Compound; Symmetry; Theory; Result; observed
Be2TeO5; C2/c, no. 15; HSE06; "calculated min. direct gap 4.65 eV; calculated band-gap energy (incl. SOC) 4.55 eV"; -
TiO2; C2/m; HSE06; calculated min. direct gap 3.87 eV; TiO2 (anatase, I41/amd): smallest direct gap = 3.5 eV
ThPaO4; Fd-3m, no. 227; HSE06; calculated min. direct gap 2.06 eV; -
GaS; Pnnm, no. 58; HSE06; "calculated min. direct gap 2.93 eV; calculated band-gap energy (incl. SOC) 2.64 eV"; "GaS (2H beta layered hexagonal, P63/mmc): band gap = 2.58 eV (300 K, optical absorption); GaS (P63/mmc): smallest direct gap = 2.92 eV (modulated reflectance at room temperature)"